Calculated properties

At the HSE06 hybrid DFT level, magnesium tetrahydroaluminate (MgAl2H8) [P-3m1, trigonal] shows a calculated band gap of 5.75 eV.
According to r2SCAN meta-GGA, the thallium bismuth telluride Tl3BiTe [P2_1/m, monoclinic] has a shear modulus of 8 GPa and a Young's modulus of 20 GPa.
At the r2SCAN meta-GGA level, the Y-Hf-Pd-Sn compound YHf7Pd16Sn8 [Fm-3m, cubic] shows a density of 11.62 g/cm³, an energy above competing phases of 50 meV/atom, a cohesive energy of 5.13 eV/atom and a states at Fermi level of 0.41 per eV per atom.
At the r2SCAN meta-GGA level, CaBe2Ge2-type CeNi2As2 shows a density of 8.17 g/cm³, an energy above competing phases of -28 meV/atom, a cohesive energy of 4.71 eV/atom and a states at Fermi level of 0.63 per eV per atom.
At the r2SCAN+rVV10 level, Zn3TeSe2 [Imm2] (elements: metals) shows an energy of the cheapest swap of two unlike atoms of 5.28 eV.
According to r2SCAN+rVV10, the (001) surface of ZrSn2F8 [P-1] has an ionization potential of 6.51 eV.
At the RPA, on RPBE's structures level, the (112) surface of CaZn2Ge2 [I4/mmm] shows an adsorption energy of CO in the RPA of -0.36 eV.
At the r2SCAN meta-GGA level, CdZr4N3 [P63/mmc] shows a formation energy of -1.50 eV/atom.
According to HSEsol, Cu8HgBe15Ga8Te32 [P-4, tetragonal] has a volume of 24.6 Å³/atom.
At the r2SCAN meta-GGA level, ZrAgIn2 [P4/mmm] shows a volume of 20.8 Å³/atom.
According to TASK, Ag9Ge2O8(NO3) [P1, triclinic] has a calculated excess of the least direct gap over the band gap in TASK of 0.12 eV.
At the r2SCAN meta-GGA level, the (110) surface of CuAlSnS4 [Imma] shows a surface energy of 0.50 J/m2.
According to r2SCAN meta-GGA, the titanium gallium nitride Ti4GaN2 [Cmcm, orthorhombic] has a magnetic moment of 0.00 μB/atom.
At the PBE0 level, monoclinic lithium metazirconate shows a formation energy of -2.85 eV/atom. Measurements on it find a formation enthalpy of -1762 kJ/mol (298 K, Kubaschewski's thermochemical tables).
At the r2SCAN+U level, the calcium cobalt oxide CaCo4O8 [C2/m, monoclinic] shows a bulk modulus of 106 GPa.
At the r2SCAN meta-GGA level, the (0001) surface of BaGa(BO3)F2 [P63/m] shows a surface energy of 0.62 J/m2.